Calculated properties

compound & space group & system & method & remark & result & lab value \\
\hline
LuGaAl2O6 & R3 & Si substituting for Ga, 1 in 4 & DFT (PBE) & - & calculated maximum bandgap in the neighbourhood of the Fermi energy 3.466 eV; calculated ε(lowest unoccupied) − ε(highest occupied) 0.000 eV & - \\
monoclinic Ge4CoSi11 & Cm & far pair & SevenNet-l3i5 (machine-learned potential) & - & pair interaction energy (negative = attractive) 0.526 eV & - \\
rhombohedral zinc sulfide (ZnS) & R3m & (11-20) surface, 7.7 Å film & DFT (PBE) & - & average nearest-neighbor distance ⟨dNN⟩ 2.293 Å; slab thickness between the outermost nuclei 6.086 Å; minimum interatomic distance 2.265 Å & - \\
tetragonal K-Na-Ga compound K3NaGa6 & I4mm & - & DFT (r2SCAN) & - & average volume per atom 26.2 Å³ per atom & - \\
wurtzite MgS & P63mc & neutral O interstitial, under +1.6% of biaxial strain in the (0001) plane, 36-atom cell, S-rich & MACE-MPA-0 (machine-learned potential) & - & E_form -0.70 eV & - \\
rhombohedral indium aluminum gallium oxide (InAl2GaO6) & R3 & - & DFT (PBEsol) & doubtful & hole effective mass (harmonic mean over directions) 1.691 m₀ & - \\
trigonal Ir-Co-Pt compound IrCo2Pt3 & P-3m1 & - & DFT (PBEsol) & - & D(E) averaged from about 0.4 eV below to about 0.4 eV above EF 1.234 states/eV per atom; degree of spin polarisation around EF -32.85 %; maximum spin magnetic moment on a single atom 1.847 μ_B & - \\
galena (PbS) & Fm-3m & (001) surface, 18.0 Å film & WC & - & calculated Eg (direct) 0.952 eV & bulk PbS (rocksalt, Fm-3m): smallest direct gap 0.41 eV (300 K, direct) \\
tetragonal tantalum arsenide (TaAs) & I41md & (100) surface, 8.7 Å film & DFT (PBE) & - & γ_surf 2.26 J/m2 & - \\
awaruite (Ni3Fe) & - & (111) surface, 8.2 Å film & WC & - & D(E) averaged from about 0.2 eV below to about 0.2 eV above EF 0.862 states/eV per atom; degree of spin polarisation around EF -67.51 %; maximum spin magnetic moment on a single atom 2.952 μ_B & - \\
hexagonal LaRu3SiSb(11-20) surface & P-6m2 & 8.6 Å film & DFT (PBEsol) & - & D(E) averaged from about 0.2 eV below to about 0.2 eV above EF 1.070 states/eV per atom & - \\
trigonal vanadium sulfide (VS2) & P-3m1 & freestanding sheet, 3 layers & PBE+D3(BJ) & - & cleavage energy 0.64 J/m2 & - \\
tetragonal copper oxide (CuO) & P42/mmc & (101) surface, 10.2 Å film & DFT (r2SCAN) & - & workfunction 5.52 eV & CuO (C2/c): work function 5.34 eV (photoelectric threshold of semiconductor, surface possibly not fully clean) \\
monoclinic Mo-Ag compound MoAg(010) surface & P21/m & 12.3 Å film & DFT (PBEsol) & - & γ_surf 2.09 J/m2 & - \\
GaPO4 & I-4 & (100) surface, 9.9 Å film & WC & doubtful: it includes the strain energy of another functional's geometry & γ_surf 0.92 J/m2 & - \\
trigonal lanthanum titanium aluminum oxide (La3TiAl2O9) & P-3m1 & - & DFT (PBEsol) & doubtful: it includes the strain energy of another functional's geometry & mixing energy relative to LaAlO3 and LaTiO3 in the Pm-3m structure 32.62 meV per atom & - \\
tetragonal tin fluoride (SnF4) & I4/mmm & freestanding sheet, 1 layer & PBE+D3(BJ) & - & cleavage energy 0.29 J/m2 & - \\
B20 NiSi(001) surface & P213 & 4.5 Å film & optB86b-vdW & doubtful: it includes the strain energy of another functional's geometry & γ_surf 1.25 J/m2 & - \\
Al & - & (111)-oriented slab, about 9 Å thick & PBEsol+SOC & - & workfunction 4.11 eV & - \\
tetragonal Sr4As2O(100) surface & I4/mmm & 4.9 Å film & PBE+D4 & - & ionization potential (IP) 2.68 eV & - \\
monoclinic AlGaTeSe & Pm & - & PBE+D3(BJ) & - & mixing energy relative to Al2TeSe and Ga2TeSe in the R3m structure -12.30 meV per atom & - \\
hexagonal tantalum vanadium tungsten nitride (TaVWN3) & P-6 & - & PET-OMat-S (machine-learned potential) & - & elastic tensor component C44 134.1 GPa; νH 0.309 & - \\
Pb3S2Se & P-3m1 & - & MACE-MPA-0 (machine-learned potential) & - & B0 47 GPa & - \\
orthorhombic Ta-Mo compound TaMo(010) surface & Cmmm & 7.0 Å film & DFT (PBEsol) & - & workfunction 4.81 eV & - \\
TiSi2-type TiGe2(100) surface & - & 6.2 Å film & PET-OMat-S (machine-learned potential) & - & γ_surf 1.48 J/m2 & - \\
monoclinic WMo2S3Se3 & Cm & freestanding sheet, 2 layers & PBE+D3(BJ) & doubtful & EA 4.17 eV & - \\
trigonal Co-Ag-Al compound CoAg2Al5 & P-3m1 & - & DFT (PBE) & - & unit-cell edge length a 2.879 Å; length of lattice vector c 17.46 Å & - \\
tetragonal strontium copper antimonide (SrCu2Sb2) & P4/nmm & - & DFT (PBEsol) & - & average volume per atom 21.8 Å³ per atom & - \\
monoclinic gallium aluminum nitride (GaAl3N4) & Cm & neutral N monovacancy (site 6 of 8), 32-atom cell & hybrid DFT (HSE06) & doubtful & total spin moment ms of the cell 0.500 μ_B; maximum spin magnetic moment on a single atom 0.046 μ_B & - \\
Ta2O5 & Pmmn & - & SevenNet-0 (machine-learned potential) & - & average volume per atom 14.2 Å³ per atom & Ta2O5 (Pmmm): volume 12.73 Å³/atom (diffraction) \\
cubic magnesium oxide (MgO) & Fm-3m & (001) surface, 10.4 Å film & DFT (LDA) & - & ionization potential (IP) 5.51 eV & MgO (Fm-3m): ionisation energy 6.7 eV (MIES) \\
monoclinic Y2HfSiO7 & Cm & - & MACE-MPA-0 (machine-learned potential) & - & average volume per atom 14.9 Å³ per atom & - \\